crystal, space group, functional, result, experimental value
PbSi5, P3m1, PBE, K_0 66 GPa, -
δ-niobium nitride, -, PET-OMat-S (machine-learned potential), K_0 268 GPa, bulk modulus = 348 GPa
RuIr3Ni2Si3, P3m1, LDA+SOC, electronic density of states near the Fermi level (within about 0.2 eV) 0.676 states/eV per atom, -
Ti4Nb4C5, Cm, PBE, enthalpy of formation -0.7 eV/atom, -